Calculated properties

- MgCd4SeTe4 (space group Imm2): r²SCAN0 calculated direct band gap 2.572 eV
- AuCsSe2Zn (space group Cmme, orthorhombic): HSE12 calculated direct band gap 3.145 eV
- Ag2CO3 (space group P21/m), +0.75% shear strain between [001] and [010]: DFT (r2SCAN) calculated direct band gap 1.548 eV
- rocksalt PbTe, +1.5% strain applied along the [110] axis: DFT (r2SCAN) calculated direct band gap 1.074 eV [experiment: unstrained PbTe (rocksalt, Fm-3m): smallest direct gap 0.32 eV (300 K)]
- CsCuC2 (space group P4/mmm), on the lattice of RbCuC2: HISS+SOC calculated direct band gap 2.941 eV
- Al3PSb2 (space group I-4m2, tetragonal), pressurized to 1.5 GPa: hybrid DFT (HSE06) calculated direct band gap 1.511 eV
- baddeleyite-type HfO2, pressurized to 4 GPa: hybrid DFT (HSE06) calculated direct band gap 5.811 eV [experiment: HfO2 (monoclinic, P21/c) at ambient pressure: smallest direct gap 5.61 eV (powder, 300 K, diffuse reflectance)]
- Ag2BO4Sc (space group I-4, tetragonal), applied [100]–[001] shear of +1.2%: hybrid DFT (HSE06) calculated direct band gap 2.940 eV
- Li2CdCl2Br2 (space group Cmmm): PBEsol+D3(BJ) calculated direct band gap 3.186 eV
- scheelite-type HfSiO4 (space group I41/a): HISS calculated direct band gap 7.868 eV
- NaRhSe2 (space group R-3m, rhombohedral): MN15 calculated direct band gap 3.308 eV
- Cd2HgSTe2 (space group P3m1): HISS calculated direct band gap 0.719 eV